ThAu2In, thin film exposing the (110) face, about 12 Å thick, with Ag for the outermost Au | r2SCAN meta-GGA | mean density of states in a window of roughly ±0.2 eV centred on EF: 0.507 states/eV per atom
CaPt3Al2 [P6/mmm] | HSE06 hybrid DFT | G_VRH: 78.77 GPa | modulus of elasticity (Hill average): 199.9 GPa | elastic stiffness constant C11: 245.3 GPa | elastic stiffness constant C12: 69.16 GPa | elastic stiffness constant C13: 99.58 GPa | elastic stiffness constant C33: 278.1 GPa
BeO [P42/mnm, no. 136] | HSE06 hybrid DFT | calculated largest gap near EF: 9.149 eV | calculated ε(lowest unoccupied) − ε(highest occupied): 9.149 eV; vs experiment: BeO (P63mc): band gap 10.6 eV
ZrPt2Ag [I4/mmm, no. 139], iridium substituting for platinum (Ir(Pt)), 1 in 16 | r2SCAN-L | mean density of states in a window of roughly ±0.4 eV centred on EF: 0.375 states/eV per atom
Cu2GeSeTe2 [Imm2, no. 44] | r2SCAN meta-GGA | a: 4.237 Å | b-axis length: 12.42 Å | lattice parameter c: 5.707 Å | mass per unit volume: 5.905 g cm⁻³ | mean distance to the closest neighbouring atom: 2.474 Å | shortest interatomic distance d_min: 2.403 Å
Ti3CrRu4 [P4/mmm] | r2SCAN meta-GGA | a: 3.057 Å | lattice parameter c: 12.14 Å | mass per unit volume: 8.781 g cm⁻³ | mean distance to the closest neighbouring atom: 2.636 Å | shortest interatomic distance d_min: 2.628 Å
Rb2ZrBr6 [I4/m, no. 87], neutral bromine-site vacancy (V(Br)) (5-fold site), 36-atom cell | DFT-LDA | total magnetization of the cell: 0.998 μ_B | highest spin magnetic moment among all atomic sites: 0.284 μ_B
InCl3, nanosheet | r2SCAN meta-GGA | ionization potential (IP): 8.6 eV
Fe8Al2Si [C2/m, no. 12], (100) facet, 5.0 Å film | r2SCAN meta-GGA (remark: doubtful: it includes the strain energy of another functional's geometry) | surface energy: 2.0 J/m^2
Au7AgIn2Sb2 [I4/mmm], Pb substituting for Sb, 1 in 4 | MACE-MPA-0 (machine-learned potential) | ΔE_sub: 0.0 eV
MgZn5S3Te3 [P3m1, no. 156] | HSE06 hybrid DFT | calculated largest gap near EF: 1.433 eV | calculated ε(lowest unoccupied) − ε(highest occupied): 1.433 eV
V4Au2CN [P-3m1, no. 164], (10-10) facet, 12.6 Å film | r2SCAN meta-GGA (remark: doubtful: the cells may be in different spin or electronic states, so their differences needn't come from the stated change) | surface energy: 2.5 J/m^2
WSTe [Pm, no. 6], nanosheet, 1 layer | r2SCAN+D3(BJ) | average electron effective mass: 0.38 m₀
beta-BiTaO4, iron substituting for tantalum (Fe(Ta)) (site 2 of 2), 12.5% Fe | HSE06 hybrid DFT | a: 5.560 Å | b-axis length: 7.637 Å | lattice parameter c: 7.775 Å | mean dopant-site bond length (CN = 6): 1.867 Å | relative change in mean atomic volume: -1.967 %
Na2ThAs2 [P-3m1, no. 164], (10-11) facet, 6.9 Å film | r2SCAN meta-GGA | surface energy: 1.2 J/m^2
RbK5As2 [P3m1], (11-20) surface, 11.5 Å film | HSEsol | calculated smallest valence-to-conduction band gap at the same k-point: 0.444 eV
ordered TiIn0.5Ga0.5 [P4/mmm, no. 123] | optB88-vdW | mean density of states in a window of roughly ±0.4 eV centred on EF: 0.740 states/eV per atom
Sr2MgPd4Si3 [P-4m2, no. 115], neutral silicon antisite on the palladium site (Si(Pd)) (site 1 of 3), 40-atom cell | DFT (PBEsol) | mean density of states in a window of roughly ±0.4 eV centred on EF: 0.474 states/eV per atom
TiTa3W2N6 [P3m1, no. 156], phosphorus substituting for nitrogen (P(N)) (site 4 of 6), 16.7% P | LDA (VWN) | mean density of states in a window of roughly ±0.4 eV centred on EF: 0.391 states/eV per atom | total magnetization of the cell: 0.000 μ_B | highest spin magnetic moment among all atomic sites: 0.000 μ_B
Ga7AlTeSe7 [P3m1, no. 156] | HSE12s | calculated largest gap near EF: 1.413 eV | calculated ε(lowest unoccupied) − ε(highest occupied): 1.413 eV
1T-ZrTe2 [P-3m1], Cu substituting for Zr, 1 in 9 | HSE06 hybrid DFT | mean density of states in a window of roughly ±0.4 eV centred on EF: 0.260 states/eV per atom
ordered Sn0.125Ge0.625Si0.25 [Pm, no. 6], neutral silicon antisite on the tin site (Si(Sn)), 32-atom cell | r2SCAN meta-GGA | mean radial displacement of the defect's first coordination shell (positive outward): -0.177 Å | maximum host-atom displacement Δr_max: 0.179 Å
ScCuOS [R-3m, no. 166], nitrogen substituting for oxygen (N(O)), 1 in 8 | r2SCAN+D3(BJ)-ATM | ΔE_sub: 3.9 eV
CoAl3 [P63/mmc, no. 194], (0001) facet, 3.7 Å film | DFT-LDA (remark: doubtful: it includes the strain energy of another functional's geometry) | surface energy: 1.9 J/m^2
CuAsF5 [C2/c, no. 15], nanosheet, 1 layer | DFT-LDA (remark: not the ground state) | magnetization M: 0.0 Bohr magnetons per atom
Ca2LaRh [Cmcm] | DFT (PBEsol) | lowest q = 0 optical phonon frequency ν_opt (minus sign if imaginary): 56.54 cm-1
ilmenite-type CaSnO3 | DSH | calculated largest gap near EF: 6.299 eV | calculated ε(lowest unoccupied) − ε(highest occupied): 6.299 eV; vs experiment: band gap 4.4 eV (powder, optical absorption)
Al3GaPAs2Sb [P1, no. 1] | GFN1-xTB (tight binding) | bulk modulus: 64 GPa
ZrTiGe [I4/mmm], (001) surface, 14.8 Å film | HISS | calculated bandgap energy: 0.0 eV
Pd4Cu3Al2 [P-3m1, no. 164] | PET-OMat-S (machine-learned potential) | heat of formation: -0.5 eV per atom
ordered InP0.75Sb0.25 [P1, no. 1] | HISS | calculated largest gap near EF: 0.612 eV | calculated ε(lowest unoccupied) − ε(highest occupied): 0.612 eV
Li2BaTiO4 [I-42m, no. 121], neutral titanium-site vacancy (V(Ti)), 32-atom cell | DFT (PBEsol) | total magnetization of the cell: 4 μ_B | highest spin magnetic moment among all atomic sites: 0.664 μ_B